Task: estimate the HSE result for ZnTiN2 in Pna21, orthorhombic.
Answer: calculated energy gap 3.6 eV

Q: What does HSE give for CaMoO4 in C2/m, monoclinic?
A: The calculated energy gap is 5.7 eV.
When CaMoO4 (I41/a) is measured, the band gap is 4.76 eV (single crystal, optical absorption edge).